According to PBE0+D3(BJ), Cu2O24P6TeTi3 (R3) ((0001) plane strained biaxially by +3%, remaining dimensions unchanged) has a computed smallest direct gap of 3.122 eV. At the r2SCAN meta-GGA level, ordered InP0.6Sb0.4 (R3m) shows a lattice constant a of 4.356 Å, a lattice constant c of 53.59 Å, a density of 5.150 g/cm³ and a mean distance to the nearest neighbour of 2.626 Å. According to DFT-LDA, SSe2V2 (P-3m1) (at 1 GPa) (remark: doubtful) has a density of states within about 0.2 eV of the Fermi level of 1.019 states/eV per atom and a spin polarisation near the Fermi level of 0.11 %. At the DFT (PBE) level, AuCuNiSn (Pmn21) (ε_[001] = +1%, uniaxial) shows a lattice constant a of 4.426 Å, a lattice constant b of 4.723 Å, a lattice constant c of 5.964 Å, a density of 11.67 g/cm³, a mean distance to the nearest neighbour of 2.695 Å and a shortest distance from Au to its first shell of neighbours of 2.713 Å. At the DFT (PBE) level, HfKLaO6Ti (Pmm2) ((100) plane strained biaxially by -1.2%) shows a computed band gap of 2.14 eV. At the PBE+D3(BJ) level, BaLiP (P-62m) ((0001) plane strained biaxially by +1.6%) shows an energy relative to the unstrained cell of 2.442 meV/atom and a mean in-plane stress, positive in tension of 0.973 GPa. At the r²SCAN+rVV10 level, PbZnF4 (Cmc21) shows a formation energy of -2.61 eV/atom. At the PET-OMat-S (machine-learned potential) level, AuCo3Sn4 (C2/m) shows a shear modulus (Hill average) of 36.02 GPa, a Young's modulus (Hill average) of 97.14 GPa, a Poisson's ratio (Hill average) of 0.348, a longitudinal speed of sound in a polycrystal of 4.035 km/s, a transverse speed of sound in a polycrystal of 1.947 km/s and an elastic Debye temperature of 246.2 K. According to rev-vdW-DF2, ReSTe3W (P3m1) has a density of states within about 0.2 eV of the Fermi level of 0.549 states/eV per atom. At the DFT (PBEsol) level, Li4Fe3CoO8 (R-3m) (remark: doubtful) shows a density of states within about 0.4 eV of the Fermi level of 0.491 states/eV per atom. At the r2SCAN meta-GGA level, Mo3Ir (Pm-3n) shows a volume of 15.4 Å³/atom. According to PET-OMAD-S (machine-learned potential), CaCdO2 (P4/mmm) (+1.2% biaxial strain in the (001) plane) has an energy relative to the unstrained cell of 2.701 meV/atom and a mean in-plane stress, positive in tension of 2.651 GPa. According to AM05, GaIn2As3 (Cmcm) (at 6 GPa) has a density of states within about 0.4 eV of the Fermi level of 0.458 states/eV per atom. According to DFT (PBE), GaAl3P3As (Cm) (remark: doubtful) has a mean electron effective mass of 0.34 m_e. At the GFN1-xTB (tight binding) level, PbGe7 (Pmm2) shows an elastic Debye temperature of 245.1 K. At the rev-vdW-DF2 level, Co3Fe (Pmm2) ((001) plane strained biaxially by -0.5%) shows a density of states within about 0.2 eV of the Fermi level of 1.171 states/eV per atom, a mean Fermi velocity of 2.184 10⁵ m/s, a spin polarisation near the Fermi level of -43.86 %, a largest spin moment on one atom of 2.333 μB, an energy relative to the unstrained cell of 0.503 meV/atom and a mean in-plane stress, positive in tension of -1.653 GPa. According to revPBE, HfSi (Cmmm) has a density of states within about 0.2 eV of the Fermi level of 0.479 states/eV per atom and a mean Fermi velocity of 5.096 10⁵ m/s. At the SevenNet-l3i5+D3(BJ) (machine-learned potential) level, ordered PbZr0.5Ti0.5O3 (Pmm2) (remark: without LO-TO splitting) shows a highest zone-center phonon frequency of 701 cm-1. At the RPBE level, ordered PbS0.75Se0.125Te0.125 (R-3m) (ε_[0001] = -1.5%, uniaxial) shows a computed smallest direct gap of 0.580 eV. At the r2SCAN meta-GGA level, ordered Mg0.75Zn0.25O (P3m1) shows a volume of 11.8 Å³/atom. According to MACE-MPA-0 (machine-learned potential), InO4Ta (Cmmm) has a volume of 12.9 Å³/atom. Experimentally, InO4Ta (P2/c) has a volume of 11.98 Å³/atom (diffraction). According to DFT (PBE), rock-salt NV (Fm-3m) has a density of states within about 0.2 eV of the Fermi level of 0.868 states/eV per atom. At the optB88-vdW level, ZrSeTe (P3m1) (remark: doubtful: it includes the strain energy of another functional's geometry) shows a formation energy of -1.17 eV/atom. According to revTPSS, MgSn3O4 (Amm2) (remark: doubtful: it includes the strain energy of another functional's geometry) has a formation energy of -1.58 eV/atom. According to DFT (PBEsol), zinc-blende AlAs (F-43m) (-4.5% biaxial strain in the (110) plane, other dimensions held) has a mean distance to the nearest neighbour of 2.378 Å, a shortest distance from Al to its first shell of neighbours of 2.378 Å and a longest distance from Al to its first shell of neighbours of 2.397 Å. At the GLLB-SC level, ordered AlSb0.75P0.25 (P-43m) (remark: doubtful) shows a mean electron effective mass of 0.30 m_e. At the PBEsol+D3(BJ) level, As4Sn3 (P-43m) shows a volume of 25.8 Å³/atom. According to DFT (PBE), Co17PrSm (R3m) has a formation energy of -0.05 eV/atom. At the rev-vdW-DF2 level, NbReS8W2 (Pmm2) ((010) plane strained biaxially by -2.4%) (remark: doubtful) shows an energy relative to the unstrained cell of 15.20 meV/atom. According to r2SCAN meta-GGA, C3Si2Zr5 (C2/m) (at 3 GPa) has a density of states within about 0.2 eV of the Fermi level of 0.303 states/eV per atom. According to r2SCAN meta-GGA, Al2LaO6Y (R3) has a density of 5.335 g/cm³, a mean distance to the nearest neighbour of 2.007 Å, a lattice constant a of 5.449 Å, a lattice constant c of 13.72 Å and a mean distance from the La site to its 6 nearest neighbours of 2.510 Å. According to DFT (PBEsol), Co2LiO4 (Imma) (remark: not the ground state) has a volume of 8.9 Å³/atom.